First-principles data

[PET-OMAD-S (machine-learned potential)] hafnium tantalum carbide Hf2TaC2 [R-3m] (remark: without LO-TO splitting): highest Γ-point phonon frequency = 630 cm⁻¹
[DFT (PBEsol)] cesium beryllium arsenide CsBeAs [P-6m2] (remark: without LO-TO splitting): highest Γ-point phonon frequency = 523 cm⁻¹
[vdW-DF3-opt1] CsMg4PAs2 [P4/mmm], +2% biaxial strain in the (100) plane, other dimensions held (remark: without LO-TO splitting): highest Γ-point phonon frequency = 313 cm⁻¹
[DFT (PBEsol)] ZrPtGa5 [P4/mmm] (remark: without LO-TO splitting): highest Γ-point phonon frequency = 235 cm⁻¹
[SOGGA] zinc-blende ZnSe [F-43m] (remark: without LO-TO splitting): highest Γ-point phonon frequency = 214 cm⁻¹; vs measured: highest zone-centre phonon = 207 cm⁻¹ (zincblende, Raman scattering)
[PET-OMat-S (machine-learned potential)] CrGa [Cmcm] (remark: doubtful: it relaxed to a cell whose proportions differ from the given one's by over 8%; without LO-TO splitting): highest Γ-point phonon frequency = 276 cm⁻¹
[DFT (PBEsol)] ordered Cd0.75Hg0.25S0.5Te0.5 [P3m1] (remark: without LO-TO splitting): highest Γ-point phonon frequency = 273 cm⁻¹
[hybrid DFT (HSE06)] hcp Ag [P63/mmc], +2% biaxial strain in the (11-20) plane, other dimensions held (remark: without LO-TO splitting): highest Γ-point phonon frequency = 141 cm⁻¹
[DFT (PBEsol)] KBiW2O8 [I-4] (remark: without LO-TO splitting): highest Γ-point phonon frequency = 907 cm⁻¹
[DFT (r2SCAN)] lithium thallium rhodium oxide Li2TlRhO4 [P2/m] (remark: without LO-TO splitting): highest Γ-point phonon frequency = 486 cm⁻¹
[DFT (PBEsol)] intermetallic InLuZn [P-62m] (remark: without LO-TO splitting): highest Γ-point phonon frequency = 192 cm⁻¹
[PET-OMAD-S+D3(BJ) (machine-learned potential)] tin chloride SnCl3 [C2/m], at 4 GPa (remark: doubtful: the cells may differ in a second way, such as a distortion that only some of them made, so their differences needn't come from the stated change; without LO-TO splitting): highest Γ-point phonon frequency = 380 cm⁻¹